- RuFe (R-3m): PBE (remark: not the ground state) formation energy 0.16 eV atom⁻¹
- LaAlO3 (Imma), -3% biaxial strain in the (001) plane: r2SCAN+rVV10 CBM effective mass 0.64 mₑ
- BaPbSn2Se6 (P4/mmm, #123): SevenNet-l3i5 (machine-learned potential) (remark: without LO-TO splitting) highest Γ-point phonon frequency 236 cm⁻¹
- monoclinic zirconium(IV) oxide: SevenNet-l3i5 (machine-learned potential) volume per atom 12.2 Å³/atom [observed: volume 11.88 Å³/atom (diffraction)]
- cubic caesium lead chloride: PBEsol harmonic average of the effective mass of holes over crystal directions 0.177 mₑ, VRH shear modulus G 10.04 GPa, Young's modulus E in the Hill approximation 26.57 GPa, C11 59.19 GPa, C12 8.03 GPa [observed: shear modulus 5.67 GPa (cubic perovskite, single crystal, 323 K, isotropic Hill average from single-crystal elastic constants, ultrasonic pulse)]
- InGaAlP3 (Cm, #8), under an applied pressure of 1 GPa: PBE maximum first-shell bond length around gallium 2.397 Å, (V − V0)/V0 -1.334 %
- Pd2HgAg (C2/m), +2% biaxial strain in the (010) plane: MACE-MPA-0 (machine-learned potential) strain energy 6.796 meV per atom, mean in-plane stress σ∥ (positive = tensile) 3.134 GPa
- Ba2PbGeF12 (C2/m, #12): PET-MAD-S 1.6 (machine-learned potential) lowest q = 0 optical phonon frequency ν_opt (minus sign if imaginary) -64.38 cm⁻¹
- ScPb2NbO6 (Pmm2, #25): PBE (remark: doubtful) harmonic average of the effective mass of holes over crystal directions 0.584 mₑ
- beta-cobalt monoaluminide, biaxially strained by -1% in the (001) plane: PBEsol calculated band gap 0.00 eV [observed: unstrained CoAl (Pm-3m): band gap 0 eV (metallic, no gap)]
- MgGeN2 (R3m): MACE-MPA-0+D3(BJ) (machine-learned potential) bulk modulus 131 GPa
- Cd3Zn3STe5 (P3m1, #156): r²SCAN volume per atom 30.2 Å³/atom
- Sn2GePb (P-4m2, #115): r²SCAN lowest q = 0 optical phonon frequency ν_opt (minus sign if imaginary) 27.27 cm⁻¹
- La2Sc2SnSi (I4mm, #107), biaxially strained by +1% in the (001) plane: PBEsol volume per atom 26.6 Å³/atom
- Cr2Zr2C3Si (P3m1), on the lattice of Cr2Nb2C3Si: LDA magnetization M 0.03 μB/atom
- tetragonal hafnium(IV) oxide: LDA CBM effective mass 0.77 mₑ
- Ti2N2O (Cmc21, #36), uniaxially strained by +1.5% along [100]: PBEsol strain energy 1.203 meV per atom, uniaxial tensile stress (negative in compression) 1.647 GPa
- In3AuSn (Cm, #8): PBE shortest In nearest-neighbour distance 2.842 Å, maximum first-shell bond length around indium 3.232 Å
- Cd2Zn2S3Se (P3m1): rev-vdW-DF2 harmonic average of the effective mass of holes over crystal directions 0.297 mₑ
- NaAuC2N2 (R-3): PBEsol (remark: doubtful) harmonic average of the effective mass of holes over crystal directions 0.322 mₑ
- In3GaO6 (R3, #146), biaxially strained by +2.4% in the (11-20) plane: HSEsol calculated lowest direct band-gap energy E_dir 2.683 eV
- MoWTe4, sheet: HSE06@PBE ionisation energy 4.89 eV
- WMo6C7 (P-6m2, #187), under an applied pressure of 6 GPa: MACE-MPA-0 (machine-learned potential) volume per atom 10.1 Å³/atom
- W4SeTe7 (P3m1), -3% uniaxial strain along [1-100]: rev-vdW-DF2 volume per atom 24.4 Å³/atom